Computed values

rhombohedral YSc2In2N5 in R3m, Ti on the Y site (TiY), 1 of 4 replaced
functional: PET-MAD-S 1.6 (machine-learned potential)
substitutional energy: 0.2 eV

In3AsSb2 in P-3m1, neutral In interstitial, 24-atom cell, from the pure elements
functional: PBEsol
E_f: 0.8 eV

MgZn2O3 in P3m1, In substituting for Mg (site 1 of 2), 1 in 6
functional: PBE
cell parameter a: 3.319 Å
c-axis length: 15.85 Å
average distance from the impurity site to the 4 nearest atoms: 2.113 Å
lattice volume change on a per-atom basis: 2.540 %

monoclinic B2NP in Cm, neutral B vacancy (VB) (site 2 of 6), 24-atom simulation cell, with respect to the elemental phases
functional: LDA
remark: doubtful: it includes the strain energy of another functional's geometry
E_f: 2.2 eV

trigonal Ge2Si in P3m1, neutral Ge-on-Si antisite defect (GeSi) (site 1 of 2), 24-atom supercell, Ge-rich conditions
functional: PBEsol
remark: doubtful: it includes the strain energy of another functional's geometry
E_f: 0.0 eV

rock-salt PbTe(110) surface in Fm-3m, thickness t = 9.1 Å
functional: PBEsol
surface energy γ: 0.3 J/m^2

In2TeSe in Cm, sheet, 1 layer
functional: PBE+D3(BJ)
cleaving energy: 0.3 J/m^2

AlB2P3 in P3m1, (11-20) surface, 5.1 Å film
functional: HSEsol
remark: doubtful: the k-mesh, or the interpolation on it, may be too coarse
vacuum work function: 5.7 eV

CdI2-type MgBr2, sheet, 1 monolayer
functional: PBE+D2
remark: doubtful: it includes the strain energy of another functional's geometry
E_form: -1.6 eV atom⁻¹

filled skutterudite LaFe4P12, Ru on the Fe site (RuFe), 12.5% Ru substitution
functional: PBEsol
cell parameter a: 7.780 Å
average distance from the impurity site to the 6 nearest atoms: 2.323 Å
lattice volume change on a per-atom basis: 1.452 %

monoclinic ZrO2 in P21/c, (010) surface, 13.1 Å film
functional: PBEsol
remark: doubtful: it includes the strain energy of another functional's geometry
surface energy γ: 2.4 J/m^2
measured: ZrO2 (monoclinic, P21/c): mean surface energy = 1.9 J/m² (surface enthalpy, derived from calorimetric data)

hcp Pb in P63/mmc, (0001) surface, 11.7 Å film
functional: PBE
calculated VBM–CBM gap: 0.0 eV
measured: bulk Pb (phase not stated): band gap = 0 eV (a metal, no gap)

monoclinic ordered SnS0.25Se1.75 in Pm
functional: HSE06@PBE
calculated largest eigenvalue gap in the neighborhood of the Fermi level: 1.317 eV
calculated ε(lowest unoccupied) − ε(highest occupied): 1.317 eV

monoclinic PbCdBr4 in P2/m, neutral Cd-on-Pb antisite defect (CdPb), 24-atom simulation cell, with respect to the elemental phases
functional: MACE-MPA-0 (machine-learned potential)
remark: doubtful: it includes the strain energy of another functional's geometry
E_f: 0.0 eV

ScGaIn2O6 in R3
functional: SevenNet-0 (machine-learned potential)
bulk modulus B: 123 GPa

tetragonal LiGaO2 in P41212
functional: PBE
effective mass of electrons: 0.41 m0

monoclinic VP2O7 in P21
functional: r2SCAN
E_form: -2.4 eV atom⁻¹

Ti2InC MAX phase
functional: r2SCAN
cell parameter a: 3.131 Å
c-axis length: 14.14 Å
measured: a = 3.13, c = 14.06 Å (MAX phase)

SrPbBa2Ti4O12 in I4/mmm
functional: MACE-MPA-0 (machine-learned potential)
remark: doubtful: the cell and its end members may not have kept one structure
formation energy referenced to the P4/mmm phases of SrBaTi2O6 and PbBaTi2O6: -2.921 meV per atom

monoclinic NbVO5 in Cc
functional: PBEsol
E_form: -2.5 eV atom⁻¹

hexagonal CdS(11-20) surface, thickness t = 12.6 Å
functional: Stillinger-Weber (force field)
surface energy γ: 0.9 J/m^2

permingeatite (Cu3SbSe4), (100) slab, thickness t = 5.7 Å
functional: PBE
surface energy γ: 0.4 J/m^2

tetragonal ordered Na2FeZn0.5Cd0.5As2 in I-42m
functional: PBE
remark: not the ground state
N(E) within ~0.4 eV of E_F: 0.617 states/eV per atom
DOS spin polarization near E_F: -63.08 %
highest spin moment of any atom: 2.707 μ_B

K2RhF6, (10-10) film, ≈10-Å-thick layer
functional: r2SCAN
highest spin moment of any atom: 0.580 μ_B

orthorhombic Ti3CN2(001) surface in Immm, thickness t = 9.1 Å
functional: WC
calculated VBM–CBM gap: 0.0 eV

monoclinic CuHfZr in C2/m
functional: PBE
N(E) within ~0.4 eV of E_F: 0.981 states/eV per atom

rhombohedral GeBiSbTe4 in R3m, sheet, 2 monolayers
functional: r2SCAN+rVV10
calculated VBM–CBM gap: 0.6 eV
measured: bulk GeBiSbTe4 (trigonal, R-3m): band gap = 0.2 eV

BiSb5Se3Te6 in Cm, sheet, 1 layer
functional: rVV10
E_form: -0.1 eV atom⁻¹

monoclinic ordered Cd0.5Mg0.125Zn0.375Se0.375Te0.625 in Pm
functional: GLLB-SC
effective mass of electrons: 0.11 m0

Mn2Fe3, (001) film, about 13 Å thick ({310} on the underlying cubic axes), with Co for the outermost Mn
functional: PBEsol
net magnetic moment μ: 1.8 μ_B/atom

cubic BaZrO3 in Pm-3m
functional: SevenNet-0+D3(BJ) (machine-learned potential)
volume: 15 Å³/atom
measured: volume = 14.73 Å³/atom (diffraction)

rhombohedral ordered Ga0.8Al0.2As0.4Sb0.6 in R3m, neutral Ga vacancy (VGa) (site 1 of 4), 30-atom simulation cell, with respect to the elemental phases
functional: PET-OMat-S (machine-learned potential)
E_f: 2.5 eV